Computed values

| Crystal | Symmetry | lab value | Functional | V/N [Å3/atom] |
|---|---|---|---|---|
| MnFe$_{2}$Sb$_{2}$P$_{5}$O$_{24}$S | P1 | - | r2SCAN+U | 12.7 |
| SnSeS | Pnma | - | r2SCAN+rVV10 | 24.2 |
| Ti$_{9}$CsB$_{12}$Sb$_{6}$ | P$\bar{3}$1m | - | r2SCAN meta-GGA | 15.8 |
| BiInO3 | Pnma | volume = 13.99 Å³/atom (diffraction) | r2SCAN meta-GGA | 14.5 |
| Rh$_{4}$CsGeSiAs | P4/mmm | - | r2SCAN meta-GGA | 20.6 |
| EuCu11SiO4(PO4)3 | Cm | - | r2SCAN meta-GGA | 12.3 |
| SnCaF$_{6}$ | P4$_{2}$/mcm | - | r2SCAN+rVV10 | 13.1 |
| SiS2 | P42/nmc | SiS2 (I-42d): volume = 21.34 Å³/atom (diffraction) | r2SCAN+rVV10 | 20.9 |
| chalcopyrite SnMgSb$_{2}$ | - | - | r2SCAN+rVV10 | 34.3 |
| Be$_{2}$Hg$_{16}$GdLiSe$_{20}$ | P1 | - | r2SCAN+rVV10 | 27.4 |
| Re$_{3}$W$_{25}$GeAs | P4mm | - | r2SCAN meta-GGA | 15.8 |
| Al$_{6}$Ga$_{6}$SrO$_{19}$ | P6$_{3}$mc | - | r2SCAN meta-GGA | 9.8 |
| La3RuPt2In3 | Pnma | - | r2SCAN meta-GGA | 23.6 |
| Ni$_{7}$Co$_{2}$Si$_{3}$ | P4/mmm | - | r2SCAN meta-GGA | 10.5 |
| Ga$_{7}$Cu$_{2}$Ti | I4/mmm | - | r2SCAN meta-GGA | 15.7 |
| Sc$_{3}$Rb$_{3}$PoSe$_{5}$ | Cm | - | r2SCAN meta-GGA | 29.1 |
| CeHf7O16 | P1 | - | r2SCAN meta-GGA | 11.5 |
| Ti$_{3}$HfC$_{3}$N | Pm | - | r2SCAN meta-GGA | 10.6 |
| MnSmSb$_{2}$ | P4/nmm | - | r2SCAN meta-GGA | 25.0 |
| Fe$_{3}$Sc$_{2}$Si$_{5}$ | P4/mnc | - | r2SCAN meta-GGA | 13.3 |
| ordered Ta$_{0.5}$Nb$_{2.5}$Se$_{4}$ | Pm | - | r2SCAN meta-GGA | 22.0 |
| SnGa$_{3}$Rh$_{4}$ | P4/mmm | - | GGA-PBEsol | 14.3 |
| PtHo | Cmcm | - | r2SCAN meta-GGA | 21.5 |
| Li3TaO4 | Pmn21 | Li3TaO4 (C2/c): volume = 9.43 Å³/atom (293 K, diffraction) | r2SCAN meta-GGA | 11.2 |